Simulation summary

formula & space group & case & theory & remark & result & lab value \\
\hline
RhPd$_2$Cu$_5$ & Fmmm & Ru$_\text{Rh}$, substituted fraction x = 1/4 & PBEsol & - & substitution energy E$_{sub}$ 0.99 eV & - \\
Mg$_2$Pd$_3$Sn & P-3m1 & (10-10) surface plane, slab thickness = 15.6 Å & PBEsol & - & surface formation energy 1.26 J/m² & - \\
beta-tellurium trioxide & - & - & HSE06 & - & unit cell dimension a 4.959 Å; c 13.01 Å; D$_{calc}$ 6.317 g cm⁻³; average nearest-neighbour interatomic distance 1.905 Å; minimum atomic pair distance r$_{min}$ 1.905 Å & a = 4.9, c = 13.02 Å (powder X-ray diffraction), density = 5.08 g/cm³ (288 to 298 K) \\
chalcopyrite magnesium silicon arsenide & - & Cl$_\text{As}$, 5% Cl substitution & HSE06 & - & calculated widest band gap in the vicinity of the Fermi level 1.564 eV; calculated ε(lowest unoccupied) − ε(highest occupied) 1.564 eV & undoped MgSiAs2 (I-42d): optical gap = 1.83 eV (at an unstated temperature) \\
HgSb$_2$ & P-3m1 & Bi$_\text{Sb}$, 5.56% Bi substitution & optB88-vdW & - & mean density of states in a window of roughly ±0.4 eV centred on E$_F$ 0.332 states/eV per atom & - \\
SrAuSi & P-6m2 & - & PBEsol & doubtful & mean density of states in a window of roughly ±0.4 eV centred on E$_F$ 0.541 states/eV per atom & - \\
ZrTeS$_4$ & C2/m & two-dimensional crystal, 3 monolayers & r2SCAN+D3(BJ) & - & electron affinity (EA) 4.82 eV & - \\
ordered In$_{0.375}$Ga$_{0.625}$Se$_{0.75}$S$_{0.25}$ & Pm & Si$_\text{Ga}$ (site 4 of 5), substituted fraction x = 1/10 & r2SCAN+D3(BJ) & doubtful & net magnetic moment of the simulation cell (spin only) 0.111 Bohr magnetons; max. atomic spin moment m$_s$ 0.018 Bohr magnetons & - \\
MgFe2 & P63/mmc & - & PBEsol & - & mean density of states in a window of roughly ±0.4 eV centred on E$_F$ 1.002 states/eV per atom; spin polarisation of the electronic states near the Fermi level -8.98 %; max. atomic spin moment m$_s$ 1.720 Bohr magnetons & - \\
Ni5AgIn9 & P31m & neutral In vacancy (next to 1 Ag, 6 In and 5 Ni), 30-atom cell, from the pure elements & r²SCAN & - & defect formation energy 1.61 eV & - \\
Ga$_4$Al$_2$PSb$_2$As$_3$ & P1 & - & PBEsol+D3(BJ) & doubtful: it includes the strain energy of another functional's geometry & E$_{mix}$ (ref. Ga$_4$Al$_2$PAs$_5$ and Ga$_4$Al$_2$PSb$_5$, both R3) 9.027 meV per atom & - \\
Ge$_3$NO$_4$F$_3$ & R3 & - & HSE06 & - & optical transition energy (median) 8.417 eV & - \\
PtCaH4 & #71 & - & PBEsol & - & atomic volume 10.4 Å3/atom & - \\
Mg$_3$Zn$_4$Se$_7$ & R3m & Al$_\text{Zn}$ (site 3 of 4), 25% Al substitution & SOGGA & - & calculated widest band gap in the vicinity of the Fermi level 1.171 eV; calculated ε(lowest unoccupied) − ε(highest occupied) 0.000 eV & - \\
BaLa$_4$ & I4/mmm & (101) surface plane, slab thickness = 3.7 Å & TASK & - & E$_{vac}$ − E$_F$ 2.29 eV & - \\
SrLaAg$_2$Ge$_2$ & P-3m1 & - & r²SCAN & - & unit cell dimension a 4.498 Å; c 8.557 Å & - \\